First-principles data

compound, symmetry, experiment, theory, formation enthalpy [eV atom⁻¹]
Sr2FeUO6, P21/c, -, r²SCAN+U, -3.04
AgZn2GaS4, Pmn21, -, r²SCAN, -0.80
Bi2Sb2Se3, R-3m, -, r²SCAN+D4, -0.30
Y2Ge2O7 (yttrium digermanate), P21/c, -, r²SCAN, -2.83
Fe7Co2, P-3m1, -, r²SCAN, -0.11
Sc2RuAl3, P63/mmc, -, r²SCAN, -0.70
ScPO4 (scandium(III) phosphate), C2221, -, r²SCAN, -3.02
MgMoO4·H2O, P-1, -, r²SCAN, -2.02
Ga2AlAsTe3, Cm, -, HSE06, -0.46
BaMg2Si2, I4/mmm, -, optB86b-vdW, -0.40
Bi3Se4, R-3m, "formation enthalpy -204.5 kJ/mol (powder, 298 K, EMF of concentration cells)", optB88-vdW, -0.32
Lu3Sb2Se, Immm, -, r²SCAN, -1.42
CuMg2InS4, I-42m, -, r²SCAN, -1.14
ZnIn2Se4, P-3m1, -, HSE06+D3, -0.64
BiZnO2Cl, P21/m, -, r²SCAN+rVV10, -1.49
pyrite-type palladium dinitride, Pa-3, -, r²SCAN, 0.42